First-principles data

compound	symmetry	case	theory	remark	result	measured
GaRu2	P6_3/mmc	-	DFT (PBEsol)	-	theoretical band gap 0.0 eV	-
WNbS4	-	2D slab, biaxial in-plane strain ε = +2%	DFT (PBEsol)	-	theoretical band gap 0.0 eV	-
L12 Pd3Au	Pm-3m	-	DFT (PBE)	-	DOS within ~0.2 eV of E_F 1.319 states/eV per atom	-
enargite Cu3AsS4	-	-1.5% equibiaxial strain in (001)	DFT (PBEsol)	-	energy difference ΔE with respect to the unstrained lattice 4.544 meV/atom; mean in-plane stress (negative in compression) -2.622 GPa	-
ordered Si0.125Ge0.875	Amm2	-	DFT-LDA	without LO-TO splitting	top zone-centre optical mode 391 cm-1	-
TlCuO2	P6_3/mmc	-	MS2	doubtful: it includes the strain energy of another functional's geometry	E_f -0.5 eV/atom	-
Ga5In5PtLa2	I-4m2	-	PET-OMat-S (machine-learned potential)	-	mean atomic volume 24 Å3/atom	-
Zr2ScTlO6	Amm2	lattice parameters set to TlAlZr2O6 values	DFT (PBEsol)	-	mean nearest-neighbour distance 2.006 Å; Sc-site bond length averaged over the 5 nearest neighbours 2.033 Å	-
ordered Zr0.5Hf0.5O2	P2_1/c	uniaxial strain ε = -0.75% along [001]	DFT (PBEsol)	-	longest Hf–X distance (X = first-shell neighbor) 2.085 Å; average Poisson strain 0.282 %	-
Al2CuRh	P2/m	-	MACE-MPA-0 (machine-learned potential)	-	bulk elastic modulus 144 GPa	-
AuNb	P4/mmm	-	MACE-MPA-0 (machine-learned potential)	without LO-TO splitting	top zone-centre optical mode 129 cm-1	-
Au3CsS2	P-3m1	-	DFT (PBEsol)	-	elastic modulus C13 8.97 GPa; elastic modulus C33 10.86 GPa; elastic modulus C44 7.75 GPa; Hill-averaged Poisson ratio 0.299; longitudinal sound velocity v_l (polycrystalline) 1.592 km/s; aggregate shear-wave velocity V_S 0.853 km/s	-
FeB-type TiSi	-	uniaxial strain ε = +1.5% along [001]	AM05	-	mean atomic volume 15 Å3/atom	-
Sn2Cd2S3Se	Cm	pressure: 4 GPa	DFT (PBEsol)	-	mean atomic volume 21 Å3/atom	-
SnSi5	Imm2	-3% equibiaxial strain in (001)	GFN1-xTB (tight binding)	without LO-TO splitting	top zone-centre optical mode 499 cm-1	-
Mg2SSe	R-3m	-2.4% biaxial strain in the (11-20) plane	PBEsol+D3(BJ)	-	orientationally averaged effective hole mass (harmonic average) 0.394 m_e; energy difference ΔE with respect to the unstrained lattice 10.82 meV/atom; mean in-plane stress (negative in compression) -4.196 GPa	-
SnInAg6	P4/mmm	-4.5% equibiaxial strain in (001)	MACE-MPA-0 (machine-learned potential)	-	mean atomic volume 19 Å3/atom	-
gamma′-Ni3Ga	-	-	DFT (PBEsol)	-	DOS within ~0.2 eV of E_F 0.938 states/eV per atom; average v_F 2.339 10⁵ m/s; spin polarization near the Fermi level -40.09 %; maximum site-projected spin moment 0.257 Bohr magnetons; direction-averaged Drude plasma frequency 4.340 eV; orientation-averaged ρλ product 9.464 10⁻¹⁶ Ω m²	-
antifluorite Li2Se	Fm-3m	-	SevenNet-l3i5 (machine-learned potential)	-	mean atomic volume 19 Å3/atom	volume 18.05 Å³/atom (diffraction)
tetragonal TiBaO3	-	+2.4% equibiaxial strain in (110)	DFT (PBE)	-	theoretical minimum vertical band gap 2.255 eV	unstrained TiBaO3 (P4mm): smallest direct gap 3.05 eV (298 K, optical absorption)
Be3HgS2Se2	Pmm2	-	HSE06@PBE	-	theoretical band gap 2.4 eV	-
YSc2InN4	I-4m2	-3% uniaxial strain along [001]	DFT (PBEsol)	-	average Poisson strain 0.826 %	-
VAlBa2Se6	P4/mmm	-	DFT (PBE)	-	unit-cell edge length a 4.986 Å; length of lattice vector c 10.32 Å; mass density 5.350 g cm⁻³; mean nearest-neighbour distance 2.711 Å	-
GeS2	Pa-3	-	DFT-LDA	-	DOS within ~0.4 eV of E_F 0.436 states/eV per atom	-